At the BLYP level, zinc-blende GaSb (F-43m) shows a volume of 32.1 Å³/atom.
According to HSE06 hybrid DFT, MoSSe (Cm) has a calculated band gap of 1.43 eV. In experiments on MoSSe (Janus 1H monolayer, P3m1), the optical gap is 1.75 eV (monolayer, 77 K, photoluminescence).
According to PET-OMat-S (machine-learned potential), La4SnSe2S (I4/mmm) has a shear modulus (Hill average) of 31.32 GPa, a Young's modulus (Hill average) of 80.48 GPa, an elastic constant C11 of 145.2 GPa, an elastic constant C12 of 18.28 GPa, an elastic constant C13 of 19.09 GPa and an elastic constant C33 of 158.2 GPa.
At the SCAN level, SrCO3 (R3m) (+1.5% uniaxial strain along [0001], other dimensions held) shows an energy relative to the unstrained cell of 0.005 meV/atom and a uniaxial stress, positive in tension of 0.786 GPa.
According to r2SCAN+D3(BJ), francium potassium chloride (FrKCl2) (R-3m) (remark: doubtful) has a hole mass (harmonic mean over directions) of 1.561 m_e.
At the DFT (PBEsol) level, AlB4N3P2 (Cm) shows a calculated band gap of 0.00 eV.
According to DFT (PBEsol), ordered Ga0.25Al0.75P0.5Sb0.5 (R3m) has a bulk modulus of 64 GPa.
According to PET-MAD-S 1.6+D3(BJ) (machine-learned potential), RbNaCdTe2 (I-4m2) has a bulk modulus of 20 GPa.